Crystal  Symmetry  experiment  Method  Remark  Volume [Å³/atom]
osmium digermanide  C2/m  -  B3LYP  -  16.3
Fe₂YbO₄  R3̄m  volume 12.33 Å³/atom (diffraction)  PBE+D3  D3 may have made this false  12.2